* Sr2CaSnTe2Se2 in P2/m, +1.2% shear strain between [001] and [010]: HSE12 calculated band gap 2.49 eV
* Y6Ge3Se2S in C2/m, +1.5% biaxial strain in the (001) plane, other dimensions held: HSE06 calculated band gap 0.00 eV
* MgAg2SiS4 in I-42m: DD-r2SCANH calculated band gap 3.07 eV
* In3GaAl2Sb6 in Pmm2: evGW@r2SCAN calculated band gap 1.01 eV
* CoC2N2S2 in C2/m, at 2 GPa: revTPSS calculated band gap 0.00 eV [measured: CoC2N2S2 (C2/m) at ambient pressure: band gap 3.2 eV (powder, diffuse reflectance)]
* Li2In in Cmcm: HSE12 calculated band gap 0.00 eV
* CuZnIn2 in P63/mmc, on the lattice of IrZnIn2: HSEsol calculated band gap 0.00 eV
* ordered Cd0.8Hg0.2S0.8Te0.2 in I-4m2: r2SCAN+D3(BJ)-ATM calculated band gap 0.67 eV
* Sr4Zn in Pm-3m: HSE06 calculated band gap 0.00 eV
* TiAuAl in F-43m, on the lattice of HfAuAl: GW (G0W0@r2SCAN) calculated band gap 0.78 eV
* VAu in P4/nmm: HISS calculated band gap 0.00 eV
* Cs2Mg2SnTe4 in C2/m: HSE06 calculated band gap 1.74 eV
* titanium trisulfide in Cmcm: LDA calculated band gap 0.00 eV [measured: TiS3 (P21/m): band gap 0.9 eV (77 K, photocurrent spectroscopy)]
* Hf3TiPd2 in P4mm, -2.4% biaxial strain in the (001) plane, other dimensions held: HSE12s calculated band gap 0.00 eV
* Li3RhO4 in Cmmm: r2SCAN+D3(BJ) calculated band gap 0.80 eV
* Al4N3P in Pm, +3% biaxial strain in the (001) plane: HISS calculated band gap 2.17 eV
* Sr2AlO3H in I4mm, -1.5% biaxial strain in the (110) plane: HSE06 calculated band gap 5.30 eV
* chalcopyrite copper aluminum diselenide in I-42d: HSE06 calculated band gap 2.30 eV [measured: band gap 2.65 eV (chalcopyrite, 110 K, direct)]
* ordered Mg0.25Hg0.75S in P3m1: HSE06 calculated band gap 0.99 eV
* lead telluride in P63/mmc: HSE06 calculated band gap 0.41 eV [measured: PbTe (phase not stated): band gap 0.32 eV (300 K, conduction band minimum at L)]
* RbScGeCl6 in P312: DSH calculated band gap 6.34 eV
* zinc selenide in P63mc: PBEsol calculated band gap 1.25 eV [measured: ZnSe (F-43m): band gap 2.67 eV (300 K, direct)]
* silicon ditelluride in Ibam: r2SCAN+D3(BJ) calculated band gap 0.42 eV
* Na2PH in I4mm: r²SCAN calculated band gap 1.79 eV
* BeMg3Te4 in Cm: r2SCANh calculated band gap 3.33 eV
* GeSiN2O in Cm: HSE06 calculated band gap 5.45 eV
* vanadium(III) oxychloride in Pmmn: LDA calculated band gap 0.00 eV [measured: band gap 2.0 eV (bulk)]
* zinc blende cadmium sulphide in F-43m: HSE06 calculated band gap 2.13 eV [measured: band gap 2.42 eV (sphalerite, 298 K)]
* ZnPtAs in F-43m: SCAN calculated band gap 0.00 eV
* LaCuSnS3 in Ama2: r2SCANh+SOC calculated band gap 2.04 eV
* TlBiSTe in R3m, on the lattice of KBiSTe: rSCAN calculated band gap 0.81 eV
* SrMg2PtSn in Fmm2: HSE03 calculated band gap 0.00 eV